Crystal; Space group; Case; Method; Remark; Result; experiment
monoclinic Li4AgAu3Se4; C2/m; using the Li4AgAu3S4 cell parameters; SevenNet-l3i5 (machine-learned potential); -; lowest optical phonon at the zone centre (negative if imaginary) -43.67 cm⁻¹; -
orthorhombic NbWAl; Cmcm; -; PBEsol; -; phonon-limited resistivity at 300 K 15.0 μΩ cm; -
hexagonal PtZnIn2; P63/mmc; -; PBEsol; doubtful: the cell is unstable against strain in DFT; "elastic constant C11 128.7 GPa; elastic constant C12 128.4 GPa; elastic constant C13 64.62 GPa; elastic constant C33 116.8 GPa; elastic constant C44 -25.22 GPa"; -
monoclinic Tl3TeCl; C2/m; -; r²SCAN+SOC; doubtful: it includes the strain energy of another functional's geometry; formation energy -0.55 eV per atom; -
monoclinic Ca2V2O7; C2/m; -; PET-MAD-S 1.6+D3(BJ) (machine-learned potential); -; volume 14.5 Å³ per atom; -
WMoSi4C6; P3m1; -; HSE06; -; volume 11.1 Å³ per atom; -
hexagonal WCuSe2; P63mc; -; LAK; -; density of states within about 0.2 eV of the Fermi level 0.400 states/eV per atom; -
orpiment (As2S3); -; -; LDA; doubtful: it relaxed to a cell whose proportions differ from the given one's by over 8%; volume 20.5 Å³ per atom; volume = 23.14 Å³/atom (diffraction)
rhombohedral Mg6CdO7; R-3m; -; PET-MAD-S 1.6 (machine-learned potential); -; bulk modulus 160 GPa; -
trigonal Ta2NbV3C3; P3m1; -; HSE06; doubtful: the average over energy may be far from the value at the Fermi level itself, and can even change the other way; density of states within about 0.2 eV of the Fermi level 0.262 states/eV per atom; -
orthorhombic SiC; Imm2; under biaxial strain of +1.5% in the (001) plane; vdW-DF3-opt1; -; calculated smallest direct gap 1.588 eV; unstrained SiC (cubic, F-43m): smallest direct gap = 6.0 eV (300 K)
hexagonal MgAuAs; P63mc; -; PET-OMAD-S (machine-learned potential); -; volume 19.2 Å³ per atom; -
BaSe3; P-421m; -; PET-MAD-S 1.6 (machine-learned potential); -; "mean lattice thermal conductivity at 300 K 0.883 W/(m K); lattice thermal conductivity across the c axis at 300 K 0.899 W/(m K); lattice thermal conductivity along the c axis at 300 K 0.850 W/(m K); mean lattice thermal conductivity at 300 K with a single isotope of each element 0.885 W/(m K)"; thermal conductivity = 1.07 W/(m K) (polycrystal, 295 K, total thermal conductivity of a semiconductor)
orthorhombic NiZnGe; Pmmm; -; r2SCAN; -; "density of states within about 0.2 eV of the Fermi level 0.443 states/eV per atom; mean Fermi velocity 6.985 10⁵ m/s"; -
VZr2S3Se3; P3m1; -; TASK; -; magnetic moment 0.11 μB per atom; -
MgSc2In; Cmcm; -; r2SCAN; -; phonon-limited resistivity at 300 K 24.7 μΩ cm; -
hexagonal CsScTe2; P63/mmc; -; PBEsol; doubtful; static dielectric constant 16.2; -
triclinic Ba4AsP11; P1; -; PBEsol; without LO-TO splitting; highest zone-center phonon 457 cm⁻¹; -
rhombohedral KMg2Cd2P3; R-3m; -; PBEsol; doubtful; electron effective mass 0.09 electron masses; -
orthorhombic LaSeCl; Pmmn; -; r²SCAN+D3(BJ); -; "density 4.783 g/cm³; mean distance to the nearest neighbour 2.960 Å; lattice constant a 4.747 Å; lattice constant b 5.225 Å; lattice constant c 7.093 Å; mean distance from the La site to its 6 nearest neighbours 2.974 Å"; -
rhombohedral RaSnF6; R-3; under an applied pressure of 3 GPa; r²SCAN+D3(BJ); -; static dielectric constant 7.2; -
tetragonal LaAu2B2C; I4/mmm; -; MACE-MPA-0 (machine-learned potential); -; lowest optical phonon at the zone centre (negative if imaginary) -30.06 cm⁻¹; -
tetragonal Cd2SnGeN4; I-4; -; r2SCAN; -; "density 6.856 g/cm³; mean distance to the nearest neighbour 1.992 Å; lattice constant a 4.996 Å; lattice constant c 9.163 Å; mean distance from the Cd site to its 4 nearest neighbours 2.269 Å"; -
tetragonal Ni2AgZn; P4/mmm; -; vdW-DF3-opt2; -; "density of states within about 0.2 eV of the Fermi level 0.442 states/eV per atom; mean Fermi velocity 4.818 10⁵ m/s"; -
YRh; P63/mmc; -; r2SCAN; -; "lowest optical phonon at the zone centre (negative if imaginary) 115.7 cm⁻¹; resistivity from phonons at 300 K (in the basal plane) 22.48 μΩ cm; resistivity from phonons at 300 K (along c) 18.62 μΩ cm; electron-phonon coupling constant λ 0.235; electrons' mean free path at 300 K 10.18 nm"; -
Cs3TeO4F; P-43m; +1.5% biaxial strain in the (111) plane; r2SCAN; -; "lattice constant a 6.218 Å; density 4.211 g/cm³; mean distance to the nearest neighbour 2.376 Å; shortest distance from F to its first shell of neighbours 3.072 Å; longest distance from F to its first shell of neighbours 3.146 Å; strain normal to the (111) plane -1.208 %"; -
2H-TaS2; -; uniaxial strain ∥ [11-20]: -1.5%; BEEF-vdW; without LO-TO splitting; highest zone-center phonon 387 cm⁻¹; unstrained TaS2 (2H, P63/mmc): highest zone-centre phonon = 404 cm⁻¹ (single crystal, 300 K, Raman spectroscopy)
hexagonal NbV3Au3; P6mm; -; PBEsol; "not the ground state; doubtful: two programs disagree under PBEsol"; energy of mixing from Nb4Au3 and V4Au3 in the P6/mmm structure 53.31 meV/atom; -
cubic CdRhNiHg; F-43m; using the CdRhNiIn cell parameters; MACE-MPA-0 (machine-learned potential); -; lowest optical phonon at the zone centre (negative if imaginary) 122.0 cm⁻¹; -
rhombohedral Sr3Ca3PbS8; R-3m; -; rev-vdW-DF2; -; formation energy -1.90 eV per atom; -
rhombohedral Al2AuZn3; R-3m; -; r2SCAN; -; resistivity times mean free path, ρλ (along c) 7.319 10⁻¹⁶ Ω m²; -
Ta4Au; I4/m; -; PET-OMAD-S (machine-learned potential); -; formation energy -0.01 eV per atom; -